PBEsol+D3(BJ) run on In2TeSe [R3m] (remark: doubtful: the gap is so narrow that the bands may be inverted) finished: average electron effective mass = 0.07 m_e
GGA-PBE run on Tb2Fe9Ni3As7 [P-6] finished: ΔE_f = -0.38 eV per atom
GGA-PBEsol run on SnSiO4 [P2], +3% uniaxial strain parallel to [100] finished: average electron effective mass = 0.45 m_e
r2SCAN meta-GGA run on YLu2ScO6 [R3], biaxial ε_∥ = -1%, (11-20) plane finished: theoretical band-gap energy = 4.64 eV
DFT-LDA run on TlAl2CSb [P4mm] (remark: without LO-TO splitting) finished: highest Γ-point phonon frequency = 662 cm-1
vdW-DF run on Ge2SSe [Pmn21] finished: theoretical smallest valence-to-conduction band gap at the same k-point = 1.478 eV; vs experiment: Ge2SSe (alloy, Pnma): smallest direct gap 1.38 eV (polarised absorption and photoreflectance)
GGA-PBEsol run on rutile titania [P42/mnm], shear strain of +3% between the [001] and [100] directions (remark: without LO-TO splitting) finished: highest Γ-point phonon frequency = 794 cm-1; vs experiment: unstrained TiO2 (rutile, P42/mnm): highest zone-centre phonon 826 cm⁻¹ (single crystal, B2g mode)
GGA-PBE run on In3Ga4Sb7 [R3m] (remark: doubtful: it includes the strain energy of another functional's geometry) finished: ΔE_f = -0.11 eV per atom
GFN1-xTB (tight binding) run on MoTi7N8 [P2/m] finished: atomic volume = 9.2 Å³ per atom
rev-vdW-DF2 run on GeIn2S2Te2 [R3m], at the lattice parameters of GeAs2S2Te2 finished: mean density of states in a window of roughly ±0.2 eV centred on E_F = 0.542 states/eV per atom
PBE+U run on LiFeF4 [P21/c] finished: total magnetic moment per atom = 0.00 Bohr magnetons per atom
GGA-PBE run on TaNbP2 [Pmm2] finished: mean density of states in a window of roughly ±0.2 eV centred on E_F = 0.188 states/eV per atom